B3 aluminum antimonide by DFT (PBE) -> volume 30.1 Å³/atom; vs measured: volume = 28.86 Å³/atom (diffraction)
rhombohedral S3 Se3 Sn2 Ti1 in R3 by PBE+D3(BJ) -> volume 23.1 Å³/atom
LiBiSeTe in Pmn21 by DFT (PBEsol) -> volume 26.8 Å³/atom
hexagonal Hf1 N2 Ta1 in P-6m2 by PET-OMat-S (machine-learned potential) -> volume 11.1 Å³/atom
beta-Si3N4 in P63/m by DFT (PBE) -> volume 10.7 Å³/atom; vs measured: volume = 10.42 Å³/atom (diffraction)
IrPtCoAl3 in P4mm by DFT (PBEsol) -> volume 13.0 Å³/atom
triclinic Ge2 O2 S4 Sn1 in P1 by DFT (PBEsol) -> volume 21.4 Å³/atom
orthorhombic Ba1 Pb1 in Cmcm by DFT (PBE) -> volume 44.1 Å³/atom
Cd2V2O7 in C2/m by r2SCAN+rVV10 -> volume 13.9 Å³/atom; vs measured: Cd2V2O7 (P-1): volume = 12.79 Å³/atom (296 K, diffraction)
monoclinic C1 Ge6 Si8 Sn1 in Cm by DFT (PBEsol) -> volume 20.4 Å³/atom
Cu3Au-type MnZn3 by PET-OMat-S (machine-learned potential) (remark: not the ground state) -> volume 12.9 Å³/atom; vs measured: volume = 14.38 Å³/atom (diffraction)
rhombohedral C1 Hf1 N1 Zr1 in R3m by MACE-MPA-0 (machine-learned potential) -> volume 12.3 Å³/atom
NiAgIn3 in P3m1 by DFT (PBE) -> volume 20.7 Å³/atom
monoclinic Ni2 Rh3 in C2/m by MACE-MPA-0 (machine-learned potential) -> volume 13.1 Å³/atom
HfSeS in C2/m by DFT-LDA -> volume 22.0 Å³/atom
monoclinic ordered Al0.25In0.5Ga0.25N in Pm by DFT (PBE) -> volume 13.6 Å³/atom